First-principles data

Formula  Symmetry  Case  Functional  V/N [Å3/atom]  experiment
triclinic C$_{9}$H$_{8}$BrNO$_{2}$  #2  P = 6 GPa  r2SCAN+D3(BJ)  8.2  C9H8BrNO2 (P-1) at ambient pressure: volume 11.08 Å³/atom (296 K, diffraction)
Nb5Se4  I4/m  -1.5% uniaxial strain along [100]  DFT-PBEsol  18.3  -